## In2HfO5 [Cmcm]
DFT-r2SCAN results
directionally averaged hole effective mass (harmonic mean): 1.500 mₑ

## Y6C2NTe3 [C2/m], (010) surface, 16.9 Å film
DFT-HSE06 results
computed band gap: 0.00 eV

## ordered Cd0.4Zn0.6S0.6Se0.4 [Cm], neutral Cd vacancy (V_Cd) (next to 1 S and 3 Se), 30-atom cell, chemical potentials of the pure elements
PET-OMat-S (machine-learned potential) results
defect formation energy: 2.45 eV

## Pd2Au [C2/c], (001) surface plane, slab thickness = 6.9 Å
DFT-r2SCAN results
DOS within ~0.2 eV of EF: 1.672 states/eV per atom

## Al6N3P2As [Pm], substitutional Te impurity at the As site (Te_As), substitution level 1/4
DFT-r2SCAN results
cell parameter a: 6.130 Å
unit cell dimension b: 3.487 Å
lattice parameter c: 8.484 Å
average nearest-neighbor distance at the 4-coordinate dopant site: 2.556 Å
volumetric strain based on volume per atom: 1.062 %

## Ge3SeTe2 [P3m1], (11-20) surface plane, slab thickness = 8.2 Å
DFT-HSE06 results
remark: doubtful: it includes the strain energy of another functional's geometry
surface formation energy: 0.23 J/m^2

## chalcopyrite CuAlS2, substitutional Cr impurity at the Al site (Cr_Al), substitution level 1/10
DFT-r2SCAN results
cell parameter a: 5.271 Å
lattice parameter c: 10.59 Å
average nearest-neighbor distance at the 4-coordinate dopant site: 2.315 Å
volumetric strain based on volume per atom: 0.188 %

## Hf2ZrS4Se2 [P3m1], Sb substituting for Se (next to 3 Hf), 1 in 8
BEEF-vdW results
remark: doubtful: it includes the strain energy of another functional's geometry
substitution energy: 2.43 eV

## Ti5Mo [P-1], (110) surface plane, slab thickness = 10.5 Å
r²SCAN+SOC results
DOS within ~0.2 eV of EF: 1.395 states/eV per atom

## ordered Sn0.5Ge0.25Si0.25 [P2_1/m]
DFT-r2SCAN results
cell parameter a: 7.421 Å
unit cell dimension b: 4.293 Å
lattice parameter c: 7.423 Å
calculated density: 5.034 g/cc
mean nearest-neighbour (NN) spacing: 2.504 Å
conventional-cell β: 109.4 degrees

## BaRhCu2 [R3m]
PET-OMat-S (machine-learned potential) results
bulk modulus B0: 58 GPa

## sillimanite (Al2SiO5) [Pnma], Bi substituting for Al (4-fold site), 1 in 16
HISS results
remark: doubtful: the cell isn't fully relaxed
computed width of the largest electronic gap close to EF: 5.727 eV
computed E_LUMO − E_HOMO: 5.727 eV
experiment: undoped Al2SiO5 (Pnma): band gap 9.1 eV (single crystal, XPS valence edge plus core-level electron energy loss onset)

## PdRhSe3 [R-3]
optB88-vdW results
remark: doubtful: it includes the strain energy of another functional's geometry
E_form: -0.28 eV atom⁻¹

## Ca3YAu4 [Im-3m], neutral O interstitial (O_i), 32-atom cell, chemical potentials of the pure elements
DFT-PBEsol results
defect formation energy: -3.28 eV

## Mg4MnSTe4 [I-4], (100) surface plane, slab thickness = 19.7 Å
DFT-PBEsol results
surface formation energy: 0.61 J/m^2

## Zr2WMo3 [R-3m], Ti substituting for W, 1 in 4
HISS results
DOS within ~0.4 eV of EF: 0.440 states/eV per atom

## InSb, substitutional Na impurity at the In site (Na_In), substitution level 1/16
vdW-DF3-opt2 results
computed E_LUMO − E_HOMO: 0.000 eV

## La2TiZnBiAsO2 [I2_12_12_1]
PBEsol+DMFT results
largest local d moment surviving at long times in the paramagnet: 0.547 μB
largest unscreened (instantaneous) d-shell local moment: 1.736 μB
m*/m_band: 1.357

## Sn6AsTe3S2 [C2/m], substitutional Ga impurity at the Sn site (Ga_Sn) (site 1 of 2), substitution level 1/18
DFT-PBEsol results
DOS within ~0.4 eV of EF: 0.361 states/eV per atom

## InAl2P2Sb [Cm], N substituting for P (next to 3 Al and 1 In), 1 in 12
r²SCAN0+SOC results
computed width of the largest electronic gap close to EF: 1.929 eV
computed E_LUMO − E_HOMO: 1.929 eV

## SrCuZnGe2 [P4/nmm]
DFT-PBEsol results
E_form: -0.38 eV atom⁻¹

## LaTiO3 [C2/m], (100) surface, 13.1 Å film
optB86b-vdW results
DOS within ~0.2 eV of EF: 0.250 states/eV per atom

## C2N2H5Cl [Cmc21], sheet, 2 layers
r²SCAN+D3(BJ) results
remark: doubtful
valence band maximum below the vacuum level: 7.56 eV

## RuInO4 [P2/c], (001) surface plane, slab thickness = 10.4 Å
DFT-r2SCAN results
remark: not the ground state
surface formation energy: 1.46 J/m^2

## Nb4VRu3 [Cmmm]
MS-PBEl results
remark: doubtful: it includes the strain energy of another functional's geometry
E_form: -0.29 eV atom⁻¹

## ordered Ga0.25Al0.75P0.5As0.5 [R3m], neutral Ga vacancy (V_Ga), supercell of 32 atoms
DFT-r2SCAN results
remark: doubtful: the moment doesn't fit the electron count, so bands are partly filled on this k-mesh
cell spin magnetic moment: 1.222 μB
largest single-site spin moment (m_max): 0.379 μB

## MnCr2WO8 [Cmmm]
PET-OMat-S (machine-learned potential) results
remark: not the ground state
V/N: 10.7 Å³/atom

## eta-carbide-type Ti3Cu3O, substitutional Al impurity at the Cu site (Al_Cu) (12-fold site), substitution level 1/12
DFT-r2SCAN results
remark: doubtful: the average over energy may be far from the value at the Fermi level itself, and can even change the other way
DOS within ~0.4 eV of EF: 0.833 states/eV per atom

## Sn [P4_32_12]
r²SCAN+rVV10 results
onset of the high-absorption region (α ≥ 10/μm): 0.909 eV
reflectance R at λ = 589 nm: 64.52 %
index of refraction at 589 nm: 4.582
extinction coefficient at 589 nm: 4.528
index of refraction at 193 nm: 0.587
extinction coefficient at 193 nm: 2.142
experiment: Sn (I41/amd): refractive index 1.48 (at 589 nm, reflected light polarization)

## LuPtP [P-6m2], (11-20) surface plane, slab thickness = 10.1 Å
HSE12s+SOC results
DOS within ~0.2 eV of EF: 0.269 states/eV per atom

## YCuS2 [P2_12_12_1], (001) surface plane, slab thickness = 12.4 Å
HISS results
valence band maximum below the vacuum level: 6.61 eV

## MgHfAs2 [R3m]
r²SCAN+SOC results
DOS within ~0.2 eV of EF: 0.194 states/eV per atom
mean Fermi speed: 5.875 10⁵ m/s